Simulation summary

When SrMg6Al2 in P4/mmm is calculated with GGA-PBEsol, the ΔEf is -0.1 eV/atom. When magnesium mercury zinc telluride (Mg2HgZn2Te5) in R3m (sheared by +6.75% between the [0001] and [11-20] axes) is calculated with GGA-PBEsol, the calculated smallest direct gap is 0.575 eV. When tungsten carbide (WC2) in R-3m is calculated with GGA-PBEsol (remark: without LO-TO splitting), the maximum zone-center phonon frequency (no LO-TO splitting) is 876 1/cm. We ran PET-OMAD-S (machine-learned potential) on the Ta-Zn-Ga compound TaZnGa2 in P4/mmm and found that its compression modulus is 124 GPa. When zinc molybdate in P21/c (-1.5% biaxial strain in (001), no Poisson relaxation) is calculated with r²SCAN (remark: without LO-TO splitting), the maximum zone-center phonon frequency (no LO-TO splitting) is 1008 1/cm. In the lab, unstrained ZnMoO4 (P2/c) shows a highest zone-centre phonon of 878 cm⁻¹ (powder, FT-Raman). We ran GGA-PBEsol on the Ni-Tl compound Ni5Tl in Cmmm and found that its lowest zone-center optical phonon frequency (negative if imaginary) is 107.7 1/cm. We ran GGA-PBEsol on barium zincate in Cmcm and found that its V/N is 15 Å^3/atom. Experiment gives BaZnO2 (P3121) a volume of 16.84 Å³/atom (diffraction). When Mg2Al2S3Te2 in P-3m1 (at 4.5 GPa) is calculated with DFT-LDA (remark: without LO-TO splitting), the maximum zone-center phonon frequency (no LO-TO splitting) is 593 1/cm. We ran MACE-MPA-0+D3(BJ) (machine-learned potential) on LiCdPO4 in I-4 and found that its C44 is 26.37 GPa, its isotropic Poisson ratio (VRH) is 0.350, its polycrystalline longitudinal sound velocity is 4.850 km s⁻¹, its transverse sound velocity vt of the polycrystalline aggregate is 2.327 km s⁻¹ and its θD^el is 328.4 K. We ran HSE on Rb2AsOF5 in I4mm and found that its ΔEf is -2.4 eV/atom. When LaPtSi in Fdd2 is calculated with GGA-PBEsol, the near-Fermi-level density of states (DOS, window half-width ≈ 0.4 eV) is 0.682 states/eV per atom and the largest normal-mode wavenumber at the simulation cell's Brillouin-zone center is 340.3 1/cm. We ran GGA-PBEsol on palladium silicide (Pd2Si3) in P63/mmc (+2.4% uniaxial strain parallel to [0001]) and found that its near-Fermi-level density of states (DOS, window half-width ≈ 0.2 eV) is 0.292 states/eV per atom, its elastic strain energy is 5.558 meV/atom and its uniaxial stress σ (positive in tension) is 4.255 GPa. We ran Hartree-Fock on silver zinc gallium selenide (AgZn2GaSe4) in I-42m and found that its V/N is 26 Å^3/atom. When Ge3S2Se in Immm is calculated with r²SCAN, the V/N is 20 Å^3/atom. We ran r²SCAN+D3(BJ)-ATM+SOC on Sc6Bi2SbS3 in C2/m (-1.6% uniaxial strain parallel to [010]) and found that its V/N is 21 Å^3/atom. When CaY3Au4Li4 in Cm is calculated with r²SCAN+SOC, the near-Fermi-level density of states (DOS, window half-width ≈ 0.4 eV) is 0.602 states/eV per atom and the alloy formation enthalpy from the Imm2 parent compounds CaAuLi and YAuLi is -6.275 meV/atom.